First-principles data

hexagonal AlBe4Hf4Ge3 [P-6m2] by GGA-PBEsol => formation energy from the elements -0.5 eV per atom
hexagonal Mn3Ba [P6_3/mmc] by r²SCAN => formation energy from the elements 0.3 eV per atom
tetragonal CoMn4 [I4/mmm] by r²SCAN => formation energy from the elements -0.1 eV per atom
hexagonal Pt2B [P6_3/mmc] by GGA-PBEsol => formation energy from the elements -0.2 eV per atom
Li2AuTaTe4 [Pma2] by r²SCAN => formation energy from the elements -0.6 eV per atom
monoclinic Au3MnMg2Sb3 [P2_1/c] by r²SCAN => formation energy from the elements -0.3 eV per atom
monoclinic BS (boron monosulfide) [C2/m] by HSE06+D3 => formation energy from the elements -0.5 eV per atom
cubic AlNi2Li [Fm-3m] by r2SCAN+rVV10 => formation energy from the elements -0.3 eV per atom
pyrite-type zinc disulfide by HSE => formation energy from the elements -0.5 eV per atom
tetragonal molybdenum disilicide by r²SCAN => formation energy from the elements -0.5 eV per atom; vs measured: formation enthalpy -137.1 kJ/mol (298 K, combustion calorimetry)
monoclinic BiSbSeS3 [C2/m] by r2SCAN+rVV10 => formation energy from the elements -0.3 eV per atom
monoclinic Mo8C15O8N3Cl16 [C2] by r2SCAN+rVV10 => formation energy from the elements -0.9 eV per atom